Computed values

Q: What does DFT-PBEsol give for CuBiS2(010) in Pnma (9.7 Å thick film)?
A: The mean distance to the nearest neighbour is 2.316 Å, the distance between the film's outermost nuclei is 7.782 Å and the shortest distance between two atoms is 2.210 Å.

Task: estimate the DFT-PBE result for NbMoAs2 in P2_1/m.
Answer: volume 17.3 Å³/atom

Task: estimate the DFT-PBEsol result for LaLuO3(11-20) in P3m1 (7.5 Å thick film).
Answer: ionization energy 4.07 eV

Q: What does DFT-PBE give for a (010) thin film of YScInN3 (slab thickness of about 7 Å, indexed in the ordered cell, Y atoms nearest the surface replaced with Al)?
A: The mean distance to the nearest neighbour is 2.177 Å, the height between the outermost atoms is 4.661 Å and the distance from a replaced site to the nearest atom of the rest of the film is 1.981 Å.

Task: estimate the DFT-PBE result for Co at the Pt position (4-fold site) in LiPt2S3 in R-3m (with 25% cobalt).
Answer: calculated gap between filled and empty levels 0.000 eV

Q: What does MACE-MPA-0 (machine-learned potential) give for Cs2CoNiCl6 in P-3m1?
A: The formation energy is -1.31 eV/atom.

Task: estimate the DFT-PBE result for Cs2PdHgI6 in I4/mmm.
Answer: volume 44.9 Å³/atom

Q: What does DFT-PBEsol give for B2 KCl(110) in Pm-3m (13.6 Å thick film)?
A: The electron affinity is 1.38 eV.
As measured, KCl (Fm-3m) has an electron affinity of 0.6 eV (published photoelectric threshold minus luminescence-excitation gap).

Q: What does PET-OMat-S (machine-learned potential) give for MnCo2(0001) in P-3m1 (11.8 Å thick film)?
A: The surface energy is 2.16 J/m2.

Task: estimate the HSE06@PBE result for wurtzite InP(11-20) in P6_3mc (8.4 Å thick film).
Answer: calculated band gap 2.11 eV
Experiment gives InP (P63mc) a band gap of 1.42 eV (nanostructure, 300 K, photoluminescence).

Task: estimate the DFT (r2SCAN) result for Ga2AlAs3(11-20) in P3m1 (4.0 Å thick film).
Answer: ionization energy 5.62 eV

Task: estimate the DFT-PBEsol result for PdNiSi2 in Pmmn.
Answer: volume 12.7 Å³/atom

Task: estimate the DFT (LDA) result for rocksalt InN(001) in Fm-3m (20.9 Å thick film) (remark: doubtful).
Answer: density of states within about 0.2 eV of the Fermi level 0.062 states/eV per atom

Task: estimate the RPBE result for CrAu4(110) in I4/m (9.3 Å thick film).
Answer: density of states within about 0.2 eV of the Fermi level 0.399 states/eV per atom, spin polarisation near the Fermi level 25.88 % and largest spin moment on one atom 3.827 μB

Task: estimate the SevenNet-0 (machine-learned potential) result for the (100) surface of beta-tin-type InSb in I-4m2 (5.8 Å film).
Answer: surface energy 0.18 J/m2

Q: What does DFT-PBE give for Sr3CrN3 in P6_3/m?
A: The lattice constant a is 7.822 Å, the lattice constant c is 5.243 Å, the density is 4.267 g/cm³, the mean distance to the nearest neighbour is 2.133 Å and the shortest distance between two atoms is 1.726 Å.
As measured, Sr3CrN3 (P63/m) has a = 7.724, c = 5.249 Å (single crystal, single-crystal X-ray diffraction).

Task: estimate the DFT (r2SCAN) result for VCoSi in F-43m.
Answer: lowest optical phonon at the zone centre (negative if imaginary) 306.7 cm⁻¹

Q: What does HSEsol give for a neutral Ni vacancy in perovskite KNiF3 in Pm-3m (40-atom cell)?
A: The calculated widest gap near the Fermi level is 2.716 eV, the calculated gap between filled and empty levels is 0.000 eV, the net spin moment of the cell is 0.000 μB and the largest spin moment on one atom is 1.745 μB.
In the lab, undoped KNiF3 (cubic perovskite, Pm-3m) shows a band gap of 6.2 eV (approximate value).

Q: What does PBE+D3(BJ) give for a two-dimensional crystal of GeS2 in P4_2/nmc (number of layers: 3)?
A: The hole mass (harmonic mean over directions) is 0.690 m_e.

Q: What does DFT (r2SCAN) give for Ag at the Sn position in SnGeO4 in P-42_1m (1-in-4 replacement) (remark: doubtful)?
A: The net spin moment of the cell is 0.500 μB and the largest spin moment on one atom is 0.186 μB.

Task: estimate the DFT (LDA) result for Sn at the Sb position in GaSb (1-in-16 replacement) (remark: doubtful).
Answer: net spin moment of the cell 0.000 μB and largest spin moment on one atom 0.000 μB

Task: estimate the DFT (LDA) result for InGaS2 in P-6m2.
Answer: calculated widest gap near the Fermi level 0.961 eV and calculated gap between filled and empty levels 0.961 eV

Q: What does DFT-PBEsol give for Ba substituting for La in rock-salt LaP in Fm-3m (1 in 16)?
A: The lattice constant a is 6.006 Å, the mean distance from the doped site to its 6 nearest neighbours is 3.112 Å and the change in volume per atom is 1.394 %.

Task: estimate the optB88-vdW result for CoNi2Cu2 in I4/mmm.
Answer: density of states within about 0.2 eV of the Fermi level 0.728 states/eV per atom, spin polarisation near the Fermi level -52.66 % and largest spin moment on one atom 1.607 μB

Q: What does PET-OMat-S (machine-learned potential) give for a neutral Ta-site vacancy (10-fold site) in Ta3TiSi8 in C222 (24-atom cell, μi = μi(pure element))?
A: The formation energy is 3.53 eV.

Task: estimate the DFT-PBE result for In at the Ge position in α-quartz GeO2 in P3_221 (with 11.1% indium).
Answer: lattice constant c 5.807 Å, mean distance from the doped site to its 4 nearest neighbours 2.049 Å and change in volume per atom 3.839 %

Q: What does DFT-PBEsol give for Pd at the Ir position in cubic Laves phase YIr2 (1-in-16 replacement)?
A: The substitution energy is 0.00 eV.

Task: estimate the vdW-DF-C09 result for a neutral native As interstitial in Ga3AlN2As2 in P3m1 (32-atom cell, μi = μi(pure element)) (remark: doubtful: it includes the strain energy of another functional's geometry).
Answer: formation energy 2.15 eV

Task: estimate the PBE+D3(BJ) result for Bi at the Se position in NbSSe in P-6m2 (1-in-8 replacement).
Answer: lattice constant a 3.316 Å, lattice constant c 12.54 Å, mean distance from the doped site to its 3 nearest neighbours 3.029 Å and change in volume per atom -0.019 %

Task: estimate the DFT-PBE result for a neutral C interstitial in TaC in P63mc (36-atom cell).
Answer: density of states within about 0.4 eV of the Fermi level 0.369 states/eV per atom

Task: estimate the HSE06@PBE result for antimonselite (Sb2Se3).
Answer: calculated smallest direct gap 1.283 eV
When it is measured, the smallest direct gap is 1.17 eV (orthorhombic, 298 K).

Q: What does revPBE give for a neutral Ga-site vacancy (site 2 of 3) in GaAlAs2 in P1 (24-atom cell, μi = μi(pure element)) (remark: doubtful: it includes the strain energy of another functional's geometry)?
A: The formation energy is 2.46 eV.